DFT results

| crystal | space group | system | functional | remark | calculated smallest direct gap [eV] | experiment |
|---|---|---|---|---|---|---|
| GST124 | R3m | two-dimensional structure, thickness 1 layer | r2SCAN+rVV10 | - | 0.605 | - |
| SnGeSb₄Te₈ | C2/m | - | HSE06@PBE | doubtful: the step to a band edge, which was taken from another method's bands, may not hold here | 0.287 | - |
| zirconia | - | slab cut parallel to the (100) plane, ~8 Å thick, outermost O replaced by S | HSE06@PBE | - | 3.124 | - |
| Cd₃Br₄Cl₂ | P-1 | - | LDA (VWN) | - | 2.814 | - |
| AlB₂P₃ | P3m1 | - | PBE+D3 | - | 1.476 | - |
| zinc oxide | - | slab cut parallel to the (110) plane, ~10 Å thick, outermost Zn replaced by Cd | HSE06@PBE | - | 1.793 | - |
| SnGeS₂ | Pmc2₁ | two-dimensional structure, 3L | rev-vdW-DF2 | - | 0.995 | - |
| CdI2-type GeI2 | P-3m1 | sheet, 4 layers | PBE0@PBE | - | 3.393 | bulk GeI2 (P-3m1): band gap = 2.59 eV (optical measurement) |
| cesium lead bromide | I4/mcm | (100) surface plane, 15.9-Å-thick slab | PBE | - | 2.111 | - |
| indium monosulfide | R3m | - | HSE06@PBE | - | 1.283 | InS (orthorhombic, Pnnm): smallest direct gap = 2.58 eV (single crystal, 10 K, optical absorption) |
| Ga₄SeS₃ | Cm | - | PBE+D3(BJ) | - | 1.228 | - |
| GaS | R3m | sheet, 2 layers | r2SCAN | - | 2.638 | bulk GaS (phase not stated): smallest direct gap = 3.05 eV (single crystal, 77 K) |
| cubic barium fluoride | Fm-3m | (111) surface plane, 10.8-Å-thick slab | PBE | - | 6.094 | bulk BaF2 (fluorite, Fm-3m): smallest direct gap = 11.0 eV (single crystal, Γ15-Γ1 interband transition, above exciton peak, reflection spectra) |
| SnBiSbTe₄ | C2/m | two-dimensional structure, thickness 1 layer | LDA | - | 0.830 | - |
| HgCdSTe | R3m | (11-20) surface plane, 4.4-Å-thick slab | r2SCAN | - | 2.048 | - |
| GeBiSbTe₄ | R3m | two-dimensional structure, 2L | HSE06 | - | 0.914 | bulk GeBiSbTe4 (trigonal, R-3m): band gap = 0.2 eV |
| InGaSe₂ | P6₃mc | two-dimensional structure, 2L | optB86b-vdW | - | 1.107 | - |
| LaAlH₆ | R-3m | (11-20) surface plane, 9.7-Å-thick slab | PBEsol | - | 2.597 | - |
| Ga₂BAs₃ | P3m1 | - | HSE06 | - | 0.834 | - |
| monoclinic indium germanate | - | (110) surface plane, 10.5-Å-thick slab | PBEsol | - | 1.857 | bulk In2Ge2O7 (C2/m): band gap = 4.43 eV |
| rock-salt BaSe | Fm-3m | (001) surface, 13.1 Å film | HSE06@PBE | - | 2.721 | bulk BaSe (NaCl structure, Fm-3m): smallest direct gap = 3.66 eV (2 K, at X) |
| CsRbH2 | R-3m | (11-20) surface, 8.8 Å film | PBE | - | 2.154 | - |
| epsilon-indium monoselenide | P-6m2 | two-dimensional structure, 3L | LDA | - | 0.803 | InSe (P-6m2): optical gap = 1.9 eV (film, 2 layers, 300 K, photoluminescence) |
| Ag₄WO₄ | I4/mmm | (110) surface plane, 9.9-Å-thick slab | PBE | - | 0.985 | - |